GW (G0W0@r2SCAN) predicts that monoclinic BaGaH5 (P2_1) has a theoretical band gap of 5.1 eV.
HSE06 gives tetragonal Co3CuAl4 (P4/mmm) a theoretical band gap of 0.0 eV.
HSE06 gives trigonal In7Sb2 (P-31m) a theoretical band gap of 0.0 eV.
r2SCAN predicts that tetragonal ordered In0.5Al0.5Sb (P-4m2) (at a pressure of 3 GPa) has a theoretical band gap of 1.1 eV.
HSE06 predicts that hexagonal Sn2Te (P6_3/mmc) (at the lattice parameters of Pt2Te) has a theoretical band gap of 0.0 eV.
HSE06 predicts that rhombohedral Zr3N4 (R-3m) has a theoretical band gap of 1.9 eV. Experiment gives Zr3N4 (cubic (c-Zr3N4), I-43d) a band gap of 1.6 eV.
MN15 gives tetragonal Na2HgSe2 (I4/mmm) a theoretical band gap of 3.2 eV.
r2SCAN predicts that hexagonal Sr3BPO3 (P6_3/mmc) has a theoretical band gap of 2.6 eV.
GW (G0W0@HSE06) gives monoclinic Zn5CdTe5Se (Cm) a theoretical band gap of 2.0 eV.
LDA gives tetragonal Pd5Sn7 (I4mm) (uniaxial strain ∥ [100]: -4.5%) a theoretical band gap of 0.0 eV.
PBEsol gives Al3GaInN5 (Imm2) a theoretical band gap of 2.1 eV.
revTPSS gives cubic Ra2ZnSO6 (Fm-3m) a theoretical band gap of 0.0 eV.
MS1 gives tetragonal KF2 (I4/mmm) a theoretical band gap of 0.0 eV.
MS-PBEl predicts that fluorite-type LaH2 (biaxially strained by +3% in the (110) plane) has a theoretical band gap of 0.0 eV. In the lab, unstrained LaH2 (Fm-3m) shows a band gap of 0 eV (a metal, no gap).
HSE06 gives tetragonal CaPtZn2 (P4/mmm) a theoretical band gap of 0.0 eV.
r2SCAN50 predicts that trigonal In4Ga2P3As3 (P3m1) (at a pressure of 4 GPa) has a theoretical band gap of 3.3 eV.